[GGA-PBEsol] rhombohedral K4CdAsP (No. 160): ΔE_f = -0.37 eV atom⁻¹
[GGA-PBE] monoclinic Hf2CN (No. 12): ΔE_f = -1.42 eV atom⁻¹
[PET-OMat-S (machine-learned potential)] HfZr2Si3N8 (P1): ΔE_f = -1.18 eV atom⁻¹
[r²SCAN] A15 Ta3Sb: ΔE_f = -0.15 eV atom⁻¹
[RPBE] monoclinic HfO2 (remark: doubtful: it includes the strain energy of another functional's geometry): ΔE_f = -3.36 eV atom⁻¹ [experimental value: formation enthalpy = -1145 kJ/mol (298 K, Barin thermochemical tables)]
[r2SCAN+rVV10] monoclinic Sc4Ga3AlN8 (No. 8) (remark: doubtful: it includes the strain energy of another functional's geometry): ΔE_f = -1.40 eV atom⁻¹
[GGA-PBEsol] hexagonal ZrMoN2 (No. 187): ΔE_f = -1.08 eV atom⁻¹
[r²SCAN] tetragonal Zr2Si3Ge5 (No. 119): ΔE_f = 0.23 eV atom⁻¹